Simulation summary

Within DFT (r2SCAN), Ti3Pd4Zn4 intermetallic (space group Immm) is found to have a bulk modulus B of 150 GPa. Within DFT (r2SCAN), the (011) facet of Cr3BO6 (space group Pnma) is found to have a γ_surf of 1.7 J/m^2. Within HSEsol, barium iron fluoride (BaFeF4) (space group Cmc21) is found to have a computed minimum vertical gap between the valence and conduction bands of 3.80 eV, a crystal density of 5.02 g cm⁻³ and an energy relative to competing phases of -3 meV per atom. When it is measured, the density is 4.74 g/cm³. holmium gallium oxide (Ho3GaO6) (space group Cmc21) was studied in DFT (r2SCAN), where its modulus of rigidity (G) equals 72 GPa and its elastic modulus equals 188 GPa. Within DFT (r2SCAN), Y5Ru intermetallic (space group C2/m) is found to have a crystal density of 5.21 g cm⁻³, an energy relative to competing phases of 81 meV per atom, a cohesion energy of 4.60 eV atom⁻¹ and a D(EF) of 0.81 per eV per atom. Within DFT (r2SCAN), lithium tin hydride (Li4Sn2H) (space group Cmmm) is found to have a modulus of rigidity (G) of 29 GPa and an elastic modulus of 67 GPa. CaGaO(BO3) (space group Ccc2) was studied in a fit to the RPA's screening (on r2SCAN's bands), where its reciprocal screening length equals 1.37 Å⁻¹. Within r2SCAN+rVV10, silver cadmium aluminum sulfide (AgCd2AlS4) (space group Pmn21) is found to have a modulus of rigidity (G) of 18 GPa and an elastic modulus of 48 GPa. BaZn2O3 (space group Immm) was studied in HSEsol, where its computed bandgap equals 3.2 eV. Mn2FeTaO6 (space group R3) was studied in DFT (r2SCAN) (remark: without scattering by spins), where its κph,a (300 K, r2SCAN BTE) equals 4.26 W/mK, its κL along b at room temperature (r2SCAN, phonon BTE) equals 4.26 W/mK, its phonon thermal conductivity along the c axis at room temperature from r2SCAN Boltzmann transport calculations equals 4.37 W/mK, its κL (avg., isotopically pure, 300 K, r2SCAN-BTE) equals 4.29 W/mK and its lattice thermal conductivity along the most conductive direction at room temperature (r2SCAN) equals 4.37 W/mK. manganese titanium sulfide (Mn2TiS4) (space group Cm) was studied in DFT (r2SCAN), where its modulus of rigidity (G) equals 32 GPa and its elastic modulus equals 82 GPa. Within the bands' velocities (r2SCAN, with PBEsol's spin-orbit correction), TaTeS (space group P21/m) is found to have a Drude plasma frequency from r2SCAN, SOC-corrected where applicable of 2.38 eV. Within strained cells' levels (r2SCAN, without spin-orbit coupling), ZnIn2SnP4 (space group I-42m) is found to have a conduction-band deformation potential of 6.0 eV. strontium osmium oxide (Sr4Os6O19) (space group I23) was studied in r2SCAN, Reuss's bound at 300 K, where its r2SCAN Reuss-averaged bulk modulus at room temperature equals 130.9 GPa. BaZn3Al2 intermetallic (space group Cmcm) was studied in r2SCAN+rVV10, where its volume per atom equals 20 Å3/atom. V6Cr5Al intermetallic (space group Immm) was studied in r2SCAN, for the best-conducting or the mean polarisation (remark: above a zero of ε1 at 1.20 eV that is too damped to count), where its lowest plasmon energy (best-conducting or mean polarization) equals 17.20 eV. MgAl2SiN4 (space group Pmn21) was studied in DFT (r2SCAN), where its r2SCAN electronic dielectric constant equals 4.14. The (01-12) facet of corundum-type indium oxide was studied in DFT (r2SCAN), where its γ_surf equals 1.3 J/m^2. rutile tin dioxide (gap: G0W0, wavelength: 193, thickness: 500) was studied in r2SCAN with independent particles and G0W0's gap, where absorption reaches 1 per μm (remark: 0.78 eV above the gap), where its threshold energy hν for an absorption coefficient of 1 per micron equals 4.09 eV. sodium peroxide (NaO) (space group Pm-3m) was studied in DFT (r2SCAN), where its volume per atom equals 11 Å3/atom. As measured, NaO (P-62m) has a volume of 12.48 Å³/atom (diffraction). Within DFT (r2SCAN), indium vanadium oxide (In2V2O7) (space group C2/m) is found to have a minimum optical vibrational frequency of 122 1/cm. Within an optimally tuned hybrid, lime (calcium oxide) is found to have a computed bandgap of 6.4 eV. Experiment gives it a band gap of 7.03 eV. Ra3SbO (space group Pm-3m) was studied in r2SCAN+rVV10, where its volume per atom equals 34 Å3/atom. Within DFT (r2SCAN), Y5In2O2 (space group Imma) is found to have a modulus of rigidity (G) of 35 GPa and an elastic modulus of 91 GPa.